DFT results

r²SCAN+rVV10 predicts that CrCu5 (Cmmm) has a density of states within about 0.2 eV of the Fermi level of 0.402 states/eV per atom, a spin polarisation near the Fermi level of -4.72 % and a largest spin moment on one atom of 3.575 μB.
PBEsol gives Co2Fe8MnNi (Pmm2) (lattice fixed to that of MnFe8Pt2Ni) (remark: doubtful) a net magnetic moment of 1.56 μB per atom.
r²SCAN predicts that FePt9W2 (P4/mmm) has a bulk modulus of 273 GPa.
LC-ωPBE predicts that C11H24Cl6Al2Te2 (P-1) has a calculated band gap of 10.51 eV.
HSE06 predicts that HgMgPdZr (F-43m) has a formation energy of -0.54 eV per atom.
LDA gives CoMn2O4S2 (Cm) a density of states within about 0.2 eV of the Fermi level of 0.418 states/eV per atom and a largest spin moment on one atom of 2.651 μB.
r²SCAN predicts that Sc2GaF9 (P-3m1) (-2.4% uniaxial strain along [0001]) (remark: doubtful) has a hole mass (harmonic mean over directions) of 3.167 m_e.
PBEsol gives MnNiPt6Re (Fmm2) (remark: doubtful) a net magnetic moment of 0.27 μB per atom.
rev-vdW-DF2 predicts that HfNbS3Te (P3m1) ([1-100] axis strained uniaxially by -0.75%) has a volume of 22.0 Å³ per atom.
AM05 predicts that Au2Nb3 (I4/mmm) ([001] axis strained uniaxially by +1.5%) has a calculated band gap of 0.00 eV.
PBEsol gives monoclinic Ba2BiO6Ta ([100] axis strained uniaxially by +1%) (remark: without LO-TO splitting) a highest zone-center phonon frequency of 759 cm⁻¹.
r²SCAN predicts that Ag6AsPS6 (R3) (1 GPa) has a change in volume of -2.920 %.
r²SCAN gives SrCuO6I (P-31m) (remark: doubtful) an energy relative to the P312 order of 419.8 meV/atom.
PET-OMat-S (machine-learned potential) gives Al3NiRh (P3m1) a shear modulus (Hill average) of 64.20 GPa, a Young's modulus (Hill average) of 166.6 GPa, an elastic constant C11 of 215.5 GPa, an elastic constant C12 of 103.7 GPa, an elastic constant C13 of 84.99 GPa and an elastic constant C33 of 256.9 GPa.
SevenNet-l3i5+D3(BJ) (machine-learned potential) gives geikielite (magnesium titanate) (R-3) ([0001] axis strained uniaxially by -1.5%) a volume of 10.2 Å³ per atom. As measured, unstrained MgTiO3 (R-3) has a volume of 10.25 Å³/atom (diffraction).
CAM-B3LYP gives BiF4 (P1) a calculated band gap of 5.00 eV.
BEEF-vdW predicts that TaSnSe2 (P63/mmc) has a density of states within about 0.2 eV of the Fermi level of 0.416 states/eV per atom.
rVV10 predicts that Ge2H4O2SSe (Pc) (at 1 GPa) has a mean electron effective mass of 0.69 electron masses.
OFR2 predicts that Cu3In2Sb (P4/mmm) has a formation energy of 0.23 eV per atom.
PBEsol gives InLaS2 (R-3m) (remark: without LO-TO splitting) a highest zone-center phonon frequency of 234 cm⁻¹.
PBEsol predicts that FeNi4Pd4 (I4/mmm) (+3% biaxial strain in (110), no Poisson relaxation) has a net magnetic moment of 0.79 μB per atom.
r²SCAN gives Hg2Zn3Te5 (I-4m2) (-3% biaxial strain in the (001) plane) a calculated smallest direct gap of 0.555 eV.
LAK gives MoPd4 (I4/m) a density of states within about 0.2 eV of the Fermi level of 0.785 states/eV per atom.
sX-LDA gives Br3ClH2Sc2 (P3m1) a calculated band gap of 3.55 eV.